Simulation summary

MgCN2 (space group R-3m) by HSE => lattice parameter a 3.270 Å, length of lattice vector c 14.10 Å, mass density 2.454 g cm⁻³, mean nearest-neighbour distance 1.466 Å [experiment: a = 3.273, c = 14.128 Å (powder X-ray diffraction)]
rhombohedral β-CuCNS by r²SCAN => lattice parameter a 3.786 Å, length of lattice vector c 16.38 Å, mass density 2.980 g cm⁻³, mean nearest-neighbour distance 1.469 Å [experiment: a = 3.856, c = 16.453 Å (β, 3R, single crystal, X-ray diffraction); CuCNS (phase not stated): density 2.85 g/cm³ (288 to 298 K)]
MnP-type platinum silicide by r²SCAN => lattice parameter a 5.618 Å, b-axis length 3.612 Å, length of lattice vector c 5.943 Å, mass density 12.29 g cm⁻³, mean nearest-neighbour distance 2.416 Å [experiment: a = 5.61, b = 3.6, c = 5.95 Å (powder, X-ray diffraction, on the paper's own axes), density 12.4 g/cm³ (MnP type)]
stannite-type InZn₂CuS₄, under uniaxial strain of +0.8% in the [110] direction by HSE => lattice parameter a 5.508 Å, length of lattice vector c 10.97 Å, mass density 4.365 g cm⁻³, mean nearest-neighbour distance 2.360 Å, minimum first-shell distance around In 2.469 Å, longest center-to-vertex distance in the In coordination polyhedron 2.471 Å
BiSbAlS₄Br (space group Cm, monoclinic), biaxial ε∥ = -0.8%, (001) plane by r²SCAN+D3(BJ) => lattice parameter a 11.96 Å, b-axis length 3.697 Å, length of lattice vector c 9.466 Å, mass density 5.045 g cm⁻³, mean nearest-neighbour distance 2.541 Å, minimum first-shell distance around Al 2.381 Å
ZnIr₃ (space group I4/mmm, tetragonal) by r²SCAN => lattice parameter a 3.839 Å, length of lattice vector c 7.585 Å, mass density 19.07 g cm⁻³, mean nearest-neighbour distance 2.698 Å
V₂MgTe₄ (space group C2/m, monoclinic) by r²SCAN => lattice parameter a 14.83 Å, b-axis length 4.003 Å, length of lattice vector c 6.760 Å, mass density 5.825 g cm⁻³, mean nearest-neighbour distance 2.761 Å, conventional unit cell angle β 115.3 degrees
Ga₃Rh₂RuSc₃ (space group P6̄2m, hexagonal) by r²SCAN => lattice parameter a 7.304 Å, length of lattice vector c 3.203 Å, mass density 7.303 g cm⁻³, mean nearest-neighbour distance 2.663 Å
Ag2Zn (space group I4/mmm) by r²SCAN => lattice parameter a 2.883 Å, length of lattice vector c 11.64 Å, mass density 9.646 g cm⁻³, mean nearest-neighbour distance 2.756 Å, minimum first-shell distance around Zn 2.756 Å, longest center-to-vertex distance in the Zn coordination polyhedron 2.883 Å
wurtz-stannite CdAg₂SiS₄ by HSE => lattice parameter a 7.696 Å, b-axis length 7.078 Å, length of lattice vector c 6.613 Å, mass density 4.467 g cm⁻³, mean nearest-neighbour distance 2.286 Å, minimum first-shell distance around Ag 2.545 Å [experiment: a = 7.957 Å (single crystal, 294 K, single-crystal X-ray diffraction, on the paper's own axes)]
Cu₄AuEr (space group F4̄3m, cubic) by GGA-PBEsol => lattice parameter a 7.004 Å, mass density 11.95 g cm⁻³, mean nearest-neighbour distance 2.609 Å [experiment: a = 7.079 Å (AuBe5 type, 298 K, annealed at 500 C, value read from a graph, X-ray powder diffraction)]
ordered CsYS₁.₅Te₀.₅ (space group P3m1, trigonal), biaxial ε∥ = -1.5%, (0001) plane by r²SCAN => lattice parameter a 4.122 Å, length of lattice vector c 16.72 Å, mass density 4.503 g cm⁻³, mean nearest-neighbour distance 2.990 Å, minimum first-shell distance around Y 2.773 Å, longest center-to-vertex distance in the Y coordination polyhedron 3.038 Å
Ca2AuBi (space group Fm-3m) by HSE => lattice parameter a 7.610 Å, mass density 7.326 g cm⁻³, mean nearest-neighbour distance 3.295 Å, minimum first-shell distance around Au 3.295 Å, longest center-to-vertex distance in the Au coordination polyhedron 3.295 Å
Sn2S3Te (space group P-3m1), -0.5% biaxial strain in the (0001) plane by r²SCAN+D3(BJ) => lattice parameter a 7.500 Å, length of lattice vector c 6.293 Å, mass density 4.996 g cm⁻³, mean nearest-neighbour distance 2.639 Å, minimum first-shell distance around S 2.595 Å, longest center-to-vertex distance in the S coordination polyhedron 2.596 Å
AlGaMgSeS₂Te (space group P1, triclinic) by r²SCAN => lattice parameter a 5.674 Å, b-axis length 5.930 Å, length of lattice vector c 6.580 Å, mass density 3.633 g cm⁻³, mean nearest-neighbour distance 2.369 Å
Ba2SnGe (space group Amm2), +1.5% biaxial strain in the (001) plane by r²SCAN => lattice parameter a 4.582 Å, b-axis length 5.333 Å, length of lattice vector c 12.22 Å, mass density 5.183 g cm⁻³, mean nearest-neighbour distance 3.213 Å, minimum first-shell distance around Ge 2.846 Å
ZnBeSe₂ (space group Cm, monoclinic) by r²SCAN => lattice parameter a 12.65 Å, b-axis length 3.815 Å, length of lattice vector c 6.661 Å, mass density 4.868 g cm⁻³, mean nearest-neighbour distance 2.290 Å, conventional unit cell angle β 99.62 degrees
xenotime-type gadolinium arsenate by GGA-PBEsol => lattice parameter a 7.137 Å, length of lattice vector c 6.338 Å, mass density 6.092 g cm⁻³, mean nearest-neighbour distance 1.803 Å, minimum first-shell distance around Gd 2.327 Å, longest center-to-vertex distance in the Gd coordination polyhedron 2.437 Å [experiment: a = 7.138, c = 6.353 Å (zircon)]
Ga₂ZnMgBa (space group F222, orthorhombic) by r²SCAN => lattice parameter a 6.482 Å, b-axis length 6.508 Å, length of lattice vector c 11.24 Å, mass density 5.132 g cm⁻³, mean nearest-neighbour distance 2.843 Å, mean nearest-neighbour (NN) distance of magnesium for a coordination number of 4 2.744 Å
Sn₂CdMgSr (space group F222, orthorhombic) by GGA-PBEsol => lattice parameter a 6.610 Å, b-axis length 6.574 Å, length of lattice vector c 12.60 Å, mass density 5.601 g cm⁻³, mean nearest-neighbour distance 3.019 Å, mean nearest-neighbour (NN) distance of cadmium for a coordination number of 4 2.898 Å
GeSi₈C (space group R3m, rhombohedral) by r²SCAN => lattice parameter a 3.728 Å, length of lattice vector c 45.93 Å, mass density 2.787 g cm⁻³, mean nearest-neighbour distance 2.225 Å, minimum first-shell distance around Si 1.912 Å, longest center-to-vertex distance in the Si coordination polyhedron 2.389 Å
InWTi₂ (space group P4/mmm, tetragonal), under uniaxial strain of +2% in the [110] direction by r²SCAN => lattice parameter a 3.320 Å, length of lattice vector c 6.368 Å, mass density 9.335 g cm⁻³, mean nearest-neighbour distance 2.767 Å, minimum first-shell distance around In 2.917 Å, longest center-to-vertex distance in the In coordination polyhedron 3.320 Å
YP5 (space group P21/m), -0.8% uniaxial strain along [010] by HSE => lattice parameter a 4.961 Å, b-axis length 9.310 Å, length of lattice vector c 5.351 Å, mass density 3.349 g cm⁻³, mean nearest-neighbour distance 2.292 Å, minimum first-shell distance around Y 2.931 Å
ordered In₀.₅Al₀.₅P (space group P3m1, trigonal), biaxial ε∥ = +3%, (0001) plane by r²SCAN => lattice parameter a 4.128 Å, length of lattice vector c 6.520 Å, mass density 3.517 g cm⁻³, mean nearest-neighbour distance 2.442 Å, minimum first-shell distance around P 2.371 Å, longest center-to-vertex distance in the P coordination polyhedron 2.570 Å